Computed values

compound & symmetry & case & theory & remark & result & measured \\
\hline
wurtzite zinc(II) selenide & - & -1% equibiaxial strain in (0001) & PET-MAD-S 1.6 (machine-learned potential) & - & volume 22.5 Å³/atom & unstrained ZnSe (P63mc): volume = 22.39 Å³/atom (diffraction) \\
B2 AlRh & Pm-3m, #221 & cell parameters taken from FeRh & SCAN & doubtful & density of states within about 0.2 eV of the Fermi level 0.226 states/eV per atom; mean Fermi velocity 6.050 10⁵ m/s & - \\
SrLuAl$_4$Ge$_4$ & P2/m, #10 & +2.4% biaxial (001) strain at constant perpendicular cell length & PET-MAD-S 1.6 (machine-learned potential) & - & energy relative to the unstrained cell 11.57 meV/atom; mean in-plane stress, positive in tension 3.428 GPa & - \\
VSn$_3$S$_4$Se$_4$ & P-3m1, #164 & -1% uniaxial deformation along [1-100] & PBE+D3(BJ) & - & volume 22.3 Å³/atom & - \\
MgZn2O3 & P3m1 & +3% biaxial strain in the (10-10) plane & PET-OMat-S+D3(BJ) (machine-learned potential) & - & volume 12.4 Å³/atom & - \\
BaSrPd4P4 & C2/m & - & PET-OMAD-S (machine-learned potential) & - & volume 17.8 Å³/atom & - \\
ordered Mg$_{0.5}$Hg$_{0.5}$S & R3m, #160 & - & rev-vdW-DF2 & - & formation energy -0.73 eV/atom & - \\
Mg$_3$ZrHf$_2$O$_9$ & P4/mmm, #123 & - & SevenNet-0 (machine-learned potential) & - & volume 13.7 Å³/atom & - \\
NiSi & Pmmn & -3% uniaxial strain along [001] & r²SCAN & - & calculated band gap 0.00 eV & unstrained NiSi (Pnma): band gap = 0 eV (metallic, no gap) \\
Fe3Ni2 & Immm & - & PBE & - & density of states within about 0.2 eV of the Fermi level 0.860 states/eV per atom; spin polarisation near the Fermi level -55.29 %; largest spin moment on one atom 2.639 μB & Fe0.6Ni0.4 (alloy, Fm-3m): ordered moment = 2.44 μB (polycrystal, for Fe, 298 K, disordered, neutron scattering) \\
ScBiO$_3$ & R3c, #161 & - & MACE-MPA-0+D3(BJ) (machine-learned potential) & - & lowest optical phonon at the zone centre (negative if imaginary) 77.79 cm⁻¹ & - \\
defect chalcopyrite ZnGa2Se4 & I-4 & -2% biaxial strain in the (001) plane & PBE & - & electron effective mass 0.14 m_e & - \\
Cu$_3$In$_2$AlO$_6$ & C2/m, #12 & +4.5% equibiaxial strain in (010) & r²SCAN & - & calculated band gap 0.60 eV & - \\
ThCN & C2/m & -2% biaxial strain in the (100) plane & r²SCAN & - & volume 16.6 Å³/atom & - \\
HfSiN2O & Cc & - & SevenNet-l3i5 (machine-learned potential) & without LO-TO splitting & highest zone-center phonon 946 cm-1 & - \\
Li2BiVO6 & R3 & on the lattice of Li2BiNbO6 & PBE & - & calculated band gap 1.04 eV & - \\
InGa$_5$P$_3$As$_3$ & Cm, #8 & -2.25% equibiaxial strain in (001) & LDA & - & calculated smallest direct gap 0.588 eV & - \\
ordered Ba$_{0.5}$Sr$_{0.5}$TiO$_3$ & Fm-3m, #225 & - & r²SCAN & - & shear modulus (Hill average) 120.7 GPa; Young's modulus (Hill average) 297.3 GPa; elastic constant C11 332.1 GPa; elastic constant C12 111.4 GPa; elastic constant C44 128.1 GPa & - \\
3R-CuRhO$_2$ & - & - & PBE & - & lattice constant a 3.122 Å; lattice constant c 17.15 Å; density 6.826 g/cm³; mean distance to the nearest neighbour 1.906 Å; shortest distance from O to its first shell of neighbours 1.853 Å; longest distance from O to its first shell of neighbours 2.065 Å & a = 3.08, c = 17.09 Å \\
NbZr$_2$S$_6$ & P-3m1, #164 & 3 GPa & r2SCAN+rVV10 & - & lattice constant a 3.535 Å; lattice constant c 16.85 Å; density 4.258 g/cm³; mean distance to the nearest neighbour 2.520 Å; mean distance from the Zr site to its 6 nearest neighbours 2.531 Å & - \\
ZrSSe & - & 2D form & PW91 & - & ionization potential 5.74 eV & - \\
Sr2HfNbO6 & P4/mmm & at 9 GPa & LDA & - & density of states within about 0.2 eV of the Fermi level 0.202 states/eV per atom & - \\
Cd$_3$Ga$_2$SnO$_8$ & Cm, #8 & +1% equibiaxial strain in (100) & PBE & - & energy relative to the unstrained cell 1.321 meV/atom; mean in-plane stress, positive in tension 1.725 GPa & - \\
TiTaVSi$_6$ & P2, #3 & - & r²SCAN & - & volume 13.7 Å³/atom & - \\
B$_2$NP & P3m1, #156 & - & SCAN & doubtful: it includes the strain energy of another functional's geometry & formation energy -0.35 eV/atom & - \\
beta-GaAlO3 & C2/m & - & RPBE & - & volume 10.7 Å³/atom & - \\
ordered Mg$_{0.75}$Zn$_{0.25}$O & Pmm2, #25 & -1.5% equibiaxial strain in (010) & mBJ & - & calculated smallest direct gap 4.849 eV & - \\
ScMn6Ge6 & P6/mmm & - & PBE & - & volume 14.2 Å³/atom & volume = 14.33 Å³/atom (diffraction) \\
GeSe & - & sheet, +3% biaxial strain in its plane & PBE & - & energy relative to the unstrained cell 10.41 meV/atom; mean in-plane stress, positive in tension 1.174 N/m & - \\
Ta3VC4 & Pm-3m & - & rev-vdW-DF2 & - & volume 10.7 Å³/atom & - \\
Ba$_2$TiPbO$_6$ & Fm-3m, #225 & -3.6% equibiaxial strain in (001) & PBE & - & calculated band gap 1.99 eV & - \\
SnGeSb4Te8 & C2/m & - & rev-vdW-DF2 & - & lattice constant a 27.52 Å; lattice constant b 4.329 Å; lattice constant c 7.518 Å; density 6.327 g/cm³; mean distance to the nearest neighbour 3.031 Å; β of the conventional cell 95.38 ° & - \\